DFT results

At the BEEF-vdW level, PbAlO(BO3) in Pnma shows a cell parameter a of 7.037 Å, a b of 5.833 Å and a unit-cell edge length c of 8.231 Å. Measurements on it find a = 6.921, b = 5.713, c = 8.021 Å (295 K, powder neutron diffraction, on the paper's own axes).